Simulation summary

Hf2HgCaO6 in Pmn21
functional: r2SCANh
net spin moment: 0.00 μB/atom

Li3BaMg in Cm
functional: DFT (r2SCAN)
net spin moment: 0.07 μB/atom

Li3ZnScS4 in Pm
functional: DFT (PBEsol)
net spin moment: 0.00 μB/atom

CaCu5-type Co5Y
functional: DFT (PBE)
net spin moment: 1.19 μB/atom
measured: saturation moment per atom = 1.388 μB